AgSbSn2 (space group P4/mmm) by WC => formation enthalpy 0.08 eV per atom
BaBi2S6 (space group P-31m) by HSE06 => formation enthalpy -0.32 eV per atom
Ti6GaSi (space group P-6m2) by r2SCAN+SOC => formation enthalpy -0.43 eV per atom
GaAlPSb (space group P-4m2) by PBEsol => formation enthalpy -0.23 eV per atom
SrMgPd2Ga (space group I-4m2) by r2SCAN+rVV10 => formation enthalpy -0.64 eV per atom
TaFeAuAl (space group F-43m) by revTPSS (remark: not the ground state) => formation enthalpy -0.07 eV per atom
KZnAs (space group P-6m2) by HSE06 => formation enthalpy -0.55 eV per atom
LuWN3 (space group P21/m) by MS0 => formation enthalpy -0.96 eV per atom
BaGeP2 (space group I-42d) by optB88-vdW (remark: doubtful: it includes the strain energy of another functional's geometry) => formation enthalpy -0.64 eV per atom
NbWAu8 (space group Cmmm) by HSE06 => formation enthalpy 0.08 eV per atom
TaCo2Ni (space group P4/mmm) by PET-OMat-S (machine-learned potential) => formation enthalpy -0.29 eV per atom
SnTeS4 (space group C2/m) by PET-OMAD-S+D3(BJ) (machine-learned potential) => formation enthalpy -0.33 eV per atom
CaMgRh2O2 (space group Fmmm) by LDA (remark: doubtful: it includes the strain energy of another functional's geometry) => formation enthalpy -1.26 eV per atom
Cd4HgS4Te (space group Imm2) by HSE06 => formation enthalpy -0.62 eV per atom
CsRbBi2S4 (space group C2) by PET-OMat-S (machine-learned potential) => formation enthalpy -0.74 eV per atom
Hg3Cd2Se5 (space group R3m) by SevenNet-0 (machine-learned potential) => formation enthalpy -0.38 eV per atom
Pt2Al3 (space group P-3m1) by PBEsol => formation enthalpy -1.00 eV per atom [experimental value: formation enthalpy -475 kJ/mol (quoted from the de Boer and Pretorius compilations)]
alpha-calcium fluoride, started as fluorite by RPA@r2SCAN => formation enthalpy -4.19 eV per atom [experimental value: formation enthalpy -290.3 kcal/mol]
Ta2Fe2MoNi (space group C2/m) by PET-OMat-S (machine-learned potential) => formation enthalpy -0.13 eV per atom
AgCuCdSiS4 (space group I-4) by r2SCAN => formation enthalpy -0.62 eV per atom
Ga7PBi6 (space group I-4m2) by LDA (remark: doubtful: it includes the strain energy of another functional's geometry) => formation enthalpy 0.05 eV per atom
MgNi2Ga (space group P4/mmm) by PBEsol => formation enthalpy -0.31 eV per atom
SrAs2O6 (space group C2/m) by r2SCAN+D3(BJ)-ATM => formation enthalpy -1.80 eV per atom
Fe6AlGe (space group P4/mmm) by LDA => formation enthalpy -0.15 eV per atom
Lu3Y2GaN6 (space group P-6m2) by HSE06 (remark: doubtful: it includes the strain energy of another functional's geometry) => formation enthalpy -1.43 eV per atom
Ag2ZnGeS2Se2 (space group Fmm2) by AM05 => formation enthalpy -0.29 eV per atom
Ti3Rh5 (space group P4/mmm) by LDA (remark: doubtful: it includes the strain energy of another functional's geometry) => formation enthalpy -0.63 eV per atom
YPtAs (space group P6_3mc) by mBEEF => formation enthalpy -1.41 eV per atom
Zr2AgAl (space group Pmmm) by LDA => formation enthalpy -0.29 eV per atom
Sc2AlN3 (space group C2/m) by BEEF-vdW => formation enthalpy -1.57 eV per atom
ScZr2ZnCu2Al3 (space group Amm2) by PBEsol => formation enthalpy -0.40 eV per atom
α-TiPt by RPA@r2SCAN => formation enthalpy -0.96 eV per atom